Calculations on the (110) surface of bcc Fe (Im-3m) (9.8 Å film) with PBEsol yield a magnetic moment per atom of 2.26 μB/atom.
Calculations on a CrAu4(1 1 0) slab (I4/m) (13.8 Å film) with RPBE yield a magnetic moment per atom of 0.84 μB/atom.
With PBEsol, we obtain for Co3ZnF8 (P2/m) a magnetic moment per atom of 0.75 μB/atom.
With RPBE, we obtain for Na2CuO2 (Immm) a magnetic moment per atom of 0.00 μB/atom.
Calculations on PtPdNi2 (Pmmm) with PBEsol yield a magnetic moment per atom of 0.54 μB/atom.
With LDA+U, we obtain for Ni2HfTiO6 (R3) a magnetic moment per atom of 0.40 μB/atom.
Calculations on a Ni(1 1 1) slab (Fm-3m) (6.0 Å film) with PBE yield a magnetic moment per atom of 0.65 μB/atom.
With PBE, we obtain for Ni2MnAl (P4/mmm) a magnetic moment per atom of 1.06 μB/atom.
Calculations on MnFeCl4 (C2/m) with rVV10 yield a magnetic moment per atom of 1.50 μB/atom.
With LDA, we obtain for a ZrCoH3(1 0 0) slab (Cmcm) (5.3 Å film) a magnetic moment per atom of 0.06 μB/atom.
Calculations on a (100) film of MgFeF4 (about 10 Å thick ({110} on the underlying tetragonal axes), with Cl for the outermost F) with revPBE yield a magnetic moment per atom of 0.67 μB/atom.
Calculations on a (110) film of RuNiAl2 (about 10 Å thick, with Co for the outermost Al) with PBE yield a magnetic moment per atom of 0.47 μB/atom.
Calculations on a Mn2ZnAl(1 1 0) slab (P4/mmm) (7.7 Å film) with PBE yield a magnetic moment per atom of 1.39 μB/atom.
With PBE+D3(BJ)+U, we obtain for EuZn2As2 (P-3m1) a magnetic moment per atom of 1.40 μB/atom. As measured, EuZn2As2 (P-3m1) has a saturation moment per atom of 1.4 μB (trigonal, single crystal, 2 K, VSM magnetization).
With PW91, we obtain for a film, in (111) orientation, of Fe3Pt (about 9 Å thick, with Cu for the outermost Fe) a magnetic moment per atom of 1.18 μB/atom.
With PBE, we obtain for Fe2PdPt5 (Fmmm) a magnetic moment per atom of 0.96 μB/atom.
With PBE, we obtain for TiNbO4 (F222) a magnetic moment per atom of 0.10 μB/atom.
With rev-vdW-DF2, we obtain for CdCl2-type NiCl2 (R-3m) a magnetic moment per atom of 0.67 μB/atom.
With PW91, we obtain for a film, in (111) orientation, of Co (about 14 Å thick) a magnetic moment per atom of 1.66 μB/atom.
With rev-vdW-DF2, we obtain for an isolated sheet of TiCrTe4 (C2/m) (1 layer) a magnetic moment per atom of 0.43 μB/atom.
Calculations on a L10 NiFe(1 0 1) slab (P4/mmm) (10.3 Å film) with PBE yield a magnetic moment per atom of 1.68 μB/atom.
Calculations on a Co3Ge2(11-20) slab (P-6m2) (3.9 Å film) with PBE yield a magnetic moment per atom of 0.68 μB/atom.
With PBE, we obtain for Mn4SbAs3 (P-6m2) a magnetic moment per atom of 1.47 μB/atom.
With PBE, we obtain for a L11 NiCu(11-20) slab (5.0 Å film) a magnetic moment per atom of 0.23 μB/atom.